Computed values

formula, symmetry, functional, net magnetization [μB per atom], observed
Ge₃P₅, No. 12, HSE, 0.0, -
Co₈Pt, No. 162, r²SCAN, 1.7, -
Ge₂Li₂Pt, No. 166, GGA-PBEsol, 0.0, -
CaHgO2, R-3m, r²SCAN, 0.0, -
F₉TiTl₅, No. 26, r²SCAN, 0.0, -
SrIn2AsP, Pnma, r2SCAN+rVV10, 0.0, -
Cs2ThNi6P6, I4/mmm, r²SCAN, 0.0, -
Be₄Cu₃GaNi₂, No. 123, r²SCAN, 0.0, -
AlTiTaO6, P42nm, BEEF-vdW, 0.0, -
Ba₃LiSi₃Zn₂, No. 189, r2SCAN+rVV10, 0.0, -
CoGa₂Mn, No. 14, r²SCAN, 0.0, "CoGa2Mn (Fm-3m): saturation moment per atom = 0.335 μB (5 K, magnetometry)"
AgBa₃HgSb₃, No. 174, r²SCAN, 0.0, -